Within HSE, a sulfur-for-chlorine substitution in tetragonal SmBi2O4Cl (P4/mmm) (1 in 4) is found to have a total spin magnetic moment of the cell of 19 Bohr magnetons and a largest on-site spin moment of 4.907 Bohr magnetons.
A beryllium-for-indium substitution (site 1 of 2) in gamma-InSe (1 in 14) was studied in rVV10, where its theoretical E_gap (HOMO-LUMO) equals 0.000 eV.
A neutral Ga-on-Zn antisite in Sc4RhZnGa2 (R-3m) (32-atom cell) was studied in vdW-DF2, where its density of states within about 0.4 eV of the Fermi energy equals 0.619 states/eV per atom.
Within HSE, a thin film exposing the (110) face of TiNbMnRu (about 9 Å thick, with Co for the outermost Mn) is found to have a theoretical band gap Eg of 0.00 eV.
An ultrathin sheet of monoclinic Mo2S2SeTe (Cm) (1 layer) was studied in HSEsol, where its theoretical minimum direct band gap equals 1.917 eV.
the (10-10) trigonal Sc2MnRh3 surface (P-3m1) (11.5 Å film) was studied in AM05, where its total magnetic moment per atom equals 0.75 Bohr magnetons per atom.
the (110) cubic VMn2Co surface (Fm-3m) (8.0 Å film) was studied in r²SCAN (remark: doubtful), where its total magnetic moment per atom equals 1.36 Bohr magnetons per atom.
Within GGA-PBEsol, cubic MgTiFe4 (F-43m) (remark: doubtful) is found to have a density of states within about 0.4 eV of the Fermi energy of 0.807 states/eV per atom, a DOS spin polarization near EF of 6.94 % and a largest on-site spin moment of 1.550 Bohr magnetons.
the (010) orthorhombic HfZrGe2 surface (Pmc21) (16.0 Å film) was studied in GGA-PBEsol, where its work function φ equals 3.85 eV.
A magnesium-for-indium substitution in fluorite-type PtIn2 (1 in 16) was studied in HSE, where its energy of substitution equals -0.29 eV.
Within r²SCAN, a neutral O interstitial in Co8Pt (I4/mmm) (27-atom cell, Co-rich) is found to have a formation enthalpy of -0.48 eV.
Within vdW-DF-cx, the (11-20) rhombohedral Hf2ZrVN4 surface (R3m) (7.9 Å film) (remark: doubtful: it includes the strain energy of another functional's geometry) is found to have a specific surface energy of 3.04 J/m^2.
A phosphorus-for-selenium substitution (site 2 of 3) in hexagonal La3MnGaSe7 (P63) (1 in 28) was studied in r²SCAN (remark: not the ground state), where its energy of substitution equals 2.42 eV.
A zinc-for-germanium substitution in monoclinic W3Mo2Ge2Si8 (C2/m) (1 in 6) was studied in GGA-PBEsol, where its energy of substitution equals 0.46 eV.
Within GGA-PBEsol, the (101) tetragonal NbCo3Al2 surface (P4/mmm) (10.6 Å film) is found to have a theoretical band gap Eg of 0.00 eV.
In the lab, GaSe (P63mc) shows a band gap of 3.5 eV (film, 1 layer, 77 K, scanning tunnelling spectroscopy). delta-GaSe (P63mc) was studied in r2SCAN+D3(BJ), where its theoretical maximum bandgap in the neighbourhood of the Fermi energy equals 1.481 eV and its theoretical E_gap (HOMO-LUMO) equals 1.481 eV.
Within GGA-PBEsol, ZrTiN2 (P4mm) is found to have a density of states within about 0.4 eV of the Fermi energy of 0.395 states/eV per atom.
orthorhombic Mn2Fe2CoPd2Ni (Fmmm) was studied in HSE, where its total magnetic moment per atom equals 2.23 Bohr magnetons per atom.
Ir substituting for Mn in MnCo2Ge (Fm-3m) (25% Ir) was studied in PBEsol+DMFT, where its largest long-lived d-shell local moment in the paramagnetic state equals 3.429 Bohr magnetons and its largest equal-time local magnetic moment of any d shell equals 3.605 Bohr magnetons.
Within HSE, a thallium-for-indium substitution (site 1 of 2) in rhombohedral In2Ga3Al2P7 (R3m) (25% Tl) is found to have a lattice parameter a of 3.958 angstrom, a c of 68.04 angstrom, an average of the 4 shortest interatomic distances from the doping site of 2.531 angstrom and a lattice volume change on a per-atom basis of 0.395 %.
Within GGA-PBEsol, the (11-20) surface of CsBr (P63/mmc) (12.4 Å film) is found to have a specific surface energy of 0.17 J/m^2.
Within GGA-PBEsol, tetragonal V2Ir3Al (P4/mmm) is found to have a density of states within about 0.4 eV of the Fermi energy of 0.772 states/eV per atom.
A bismuth-for-calcium substitution in hexagonal CaCuSb (P63/mmc) (1 in 8) was studied in mBEEF, where its density of states within about 0.4 eV of the Fermi energy equals 0.230 states/eV per atom.
the (11-20) hexagonal MnFe2Co surface (P-6m2) (4.9 Å film) was studied in GGA-PBEsol, where its density of states within about 0.2 eV of the Fermi energy equals 1.273 states/eV per atom, its DOS spin polarization near EF equals -26.39 % and its largest on-site spin moment equals 3.782 Bohr magnetons.